PbSe2 (I4/mcm, #140), under biaxial strain of +1.5% in the (001) plane by PET-MAD-S 1.6 (machine-learned potential) (remark: without LO-TO splitting) -> highest-frequency Γ mode without LO–TO splitting 245 cm^-1
BiNb3Ta2 (Amm2, #38) by GGA-PBEsol -> formation enthalpy 0.11 eV atom⁻¹
TaTi2Ge (Fm-3m, #225), in the unit cell of Ti2TaSn by HSE06 hybrid DFT -> near-Fermi-level density of states (DOS, window half-width ≈ 0.2 eV) 0.652 states/eV per atom, mean carrier speed at the Fermi energy 3.805 10⁵ m/s
CaMgIn2 (Fm-3m) by GGA-PBEsol -> bulk modulus B0 42 GPa
SnGaLa2 (Amm2, #38), in the unit cell of Sr2GaSn by r2SCAN meta-GGA -> EPC constant λ 0.529, electronic mean free path ℓ at 300 K 2.103 nm
Ta2NbCN2 (Ama2) by HSE06 hybrid DFT -> V/N 11.5 Å3/atom
ZrHfCTe (P-6m2, #187) by MS-B86bl -> near-Fermi-level density of states (DOS, window half-width ≈ 0.2 eV) 0.220 states/eV per atom
AlKPH (P6_3mc, #186) by GGA-PBEsol (remark: doubtful) -> direction-averaged hole mass mh (harmonic mean) 2.145 m_e
ordered InP0.6As0.4 (C2, #5) by HLE16 -> calculated band gap 0.70 eV; vs experiment: InP0.6As0.4 (alloy, F-43m): band gap = 0.93 eV (film, 4 K, photoluminescence)
ordered BaSi0.75Ge0.25O3 (P1, #1) by MACE-MPA-0 (machine-learned potential) -> formation enthalpy -2.95 eV atom⁻¹
InNaMg2Se4 (Cm, #8) by SG4 -> V/N 27.1 Å3/atom
AlCuY2 (Fm-3m, #225) by GGA-PBEsol (remark: without LO-TO splitting) -> highest-frequency Γ mode without LO–TO splitting 251 cm^-1